Computed values

As measured, TiIr (P4/mmm) has a volume of 15.21 Å³/atom (diffraction). r2SCAN gives orthorhombic TiIr in Amm2, orthorhombic a volume of 14.9 Å³ per atom. In experiments on Na2In2B2P4O16(OH)2 (P21/c), the volume is 11.12 Å³/atom (diffraction). r2SCAN predicts that monoclinic Na2In2B2P4O16(OH)2 in P21/c, monoclinic has a volume of 11.2 Å³ per atom. r2SCAN+rVV10 gives triclinic C21H14O5 in P-1, triclinic a volume of 9.0 Å³ per atom. r2SCAN gives trigonal K2Pb2Ti2O7 in P-3, trigonal a volume of 18.8 Å³ per atom. r2SCAN gives hexagonal Pt3IrO8 in P63mc, hexagonal a volume of 12.0 Å³ per atom. r2SCAN predicts that rhombohedral Sr2YAsO6 in R-3, rhombohedral has a volume of 12.9 Å³ per atom. r2SCAN gives rhombohedral LaAl4Cm3O12 in R32, rhombohedral a volume of 10.7 Å³ per atom. r2SCAN predicts that tetragonal Ca2RhPd3As4 in P-4m2, tetragonal has a volume of 18.8 Å³ per atom. r2SCAN predicts that rhombohedral Li2BaAl2Ge2 in R-3m, rhombohedral has a volume of 20.8 Å³ per atom. r2SCAN+rVV10 gives monoclinic RbBaAsS4 in P21/m, monoclinic a volume of 29.0 Å³ per atom. r2SCAN+rVV10 gives monoclinic Y6Bi2SbTe3 in C2/m, monoclinic a volume of 29.8 Å³ per atom. r2SCAN predicts that trigonal Tl2HfF6 in P-3m1, trigonal has a volume of 17.2 Å³ per atom.